Simulation summary

Compound  Space group  Case  Method  Remark  Result  measured
MgCN₂ (magnesium cyanamide)  P6₃/mmc  -  PET-OMat-S (machine-learned potential)  -  average volume per atom 11.2 Å3/atom  -
ZnGeN₂ (zinc germanium nitride)  R3m  -  PBEsol+D3(BJ)  -  average volume per atom 11.4 Å3/atom  ZnGeN2 (Pna21): volume = 11.40 Å³/atom (diffraction)
SrY₄Se₅  R-3m  -  DFT-r2SCAN  -  cell parameter a 4.141 Å; c-axis lattice parameter 50.57 Å; density ρ 5.559 g/cm3; average nearest-neighbour interatomic distance 2.901 Å; distance from strontium to the closest atom in its first coordination shell 3.062 Å; maximum distance from Sr to its first-shell neighbors 3.062 Å  -
RbCr₅S₈  C2/m  +1.5% biaxial strain parallel to (001)  DFT-HSE06  -  net spin moment 1.07 μB/atom  -
Ru4Ni5  I4/mmm  on the lattice of Ru4Ir5  GAM  -  average DOS within approximately ±0.2 eV of the Fermi level 1.577 states/eV per atom; electron spin polarization in an energy window around EF -18.81 %; maximum site-projected spin moment 0.807 Bohr magnetons  -
Ni₃Co  P6₃/mmc  -1.2% biaxial strain parallel to (0001)  DFT-HSE06  -  net spin moment 1.08 μB/atom  unstrained Ni3Co (Fm-3m): saturation moment per atom = 0.9 μB (extrapolated to 0 K and infinite field, magnetic induction)
Co₅B₂  C2/c  -  HSE12s  doubtful: the cell isn't fully relaxed  calculated bandgap 0.00 eV  -
MgCd₂Zn₃Te₆  Cm  -2.25% biaxial strain parallel to (010)  PET-OMat-S (machine-learned potential)  -  ΔE vs. the undeformed cell 7.163 meV atom⁻¹; avg. in-plane stress (+ = tension) -1.589 GPa  -
CrGeO3  Pmma  spins ferromagnetic  DFT (LDA)  -  average volume per atom 11.6 Å3/atom  -
HfRuSi  Pnma  -  DFT-r2SCAN  -  average DOS within approximately ±0.4 eV of the Fermi level 0.355 states/eV per atom  -
AlPO₄ (aluminium phosphate)  P6₄22  -  SevenNet-0 (machine-learned potential)  -  average volume per atom 14.6 Å3/atom  AlPO4 (P3121): volume = 12.86 Å³/atom (diffraction)
V₅Ta₃  P4/mmm  -  PET-OMAD-S (machine-learned potential)  -  bulk modulus K 171 GPa  -
Fe3Co  P2/m  -  DFT-PBEsol  -  average Co-site bond length (8 nearest neighbors) 2.435 Å  -
MnB (manganese monoboride)  Cmcm  (001) in-plane biaxial strain of +3%, no out-of-plane cell relaxation  DFT-HSE06  -  calculated bandgap 0.00 eV  unstrained MnB (Pnma): band gap = 0 eV (a metal, no gap)
C₁₈H₁₂P₄  P-1  3 GPa  r2SCAN+D3(BJ)  doubtful: the gap is so narrow that the bands may be inverted  direction-averaged hole mass mh (harmonic mean) 0.361 mₑ  -
Pb₂Cd₂HgSe₅  Cm  -  DFT-HSE06  -  calculated min. direct gap 1.695 eV  -
NbSn₂S₂Se₄  P3m1  -1.2% biaxial strain parallel to (0001)  WC  -  average DOS within approximately ±0.2 eV of the Fermi level 0.536 states/eV per atom  -
SnGe  Amm2  -  MS2  -  calculated bandgap 0.00 eV  -
ZrTa₃C₄  C2/m  -  WC  doubtful: it includes the strain energy of another functional's geometry  ΔEf -0.78 eV/atom  -
C₁₀H₁₈Br₂N₄Se₂Sn  P-1  -  rVV10  -  ΔEf -0.18 eV/atom  -
NpP  P63/mmc  -  DFT-r2SCAN  doubtful: it relaxed to a cell whose proportions differ from the given one's by over 8%  calculated bandgap 0.00 eV  -
HfNi₂Si₂  I4/mmm  -  LAK  -  calculated bandgap 0.00 eV  -
PbTe (lead(II) telluride)  P6₃/mmc  -  DFT-r2SCAN  -  cell parameter a 4.542 Å; c-axis lattice parameter 7.930 Å; density ρ 7.847 g/cm3; average nearest-neighbour interatomic distance 3.288 Å  PbTe (altaite, Fm-3m): density = 8.16 g/cm³ (293 K)
LaInS2  R-3m  at 0.5 GPa  DFT-r2SCAN  -  direction-averaged hole mass mh (harmonic mean) 0.384 mₑ  -
CoPdNi₄  C2/m  uniaxial [100] strain of +1.5%  EAM (force field)  -  ΔE vs. the undeformed cell 0.845 meV atom⁻¹; longitudinal stress in uniaxial tension (+) or compression (−) 1.568 GPa  -
Ti₂Ni₄CdGa  P4/mmm  in the unit cell of Ti₂Ni₄InGa  PET-OMat-S (machine-learned potential)  -  lowest ω_opt(Γ) (< 0 if imaginary) 64.65 1/cm  -
Pd₄Ag₅  Immm  in the unit cell of Pd₄Cu₅  DFT-HSE06  -  average DOS within approximately ±0.2 eV of the Fermi level 0.203 states/eV per atom  -
NbZr₃Se₅Te₃  P3m1  in the unit cell of NbMo₃Se₅Te₃  rVV10  -  average DOS within approximately ±0.4 eV of the Fermi level 0.779 states/eV per atom  -
Rh₃Pt₄  Immm  -  DFT-PBEsol  -  average DOS within approximately ±0.2 eV of the Fermi level 1.748 states/eV per atom  -
PtBr₃ (platinum tribromide)  P321  -  mBEEF  -  average volume per atom 28.3 Å3/atom  PtBr3 (R-3): volume = 27.06 Å³/atom (diffraction)
Y₄Co₃Zn  Pmm2  -  MACE-MPA-0 (machine-learned potential)  -  average volume per atom 21.1 Å3/atom  -
Na2LiCu3C6  R32  -  r2SCAN+rVV10  -  calculated bandgap 1.64 eV  -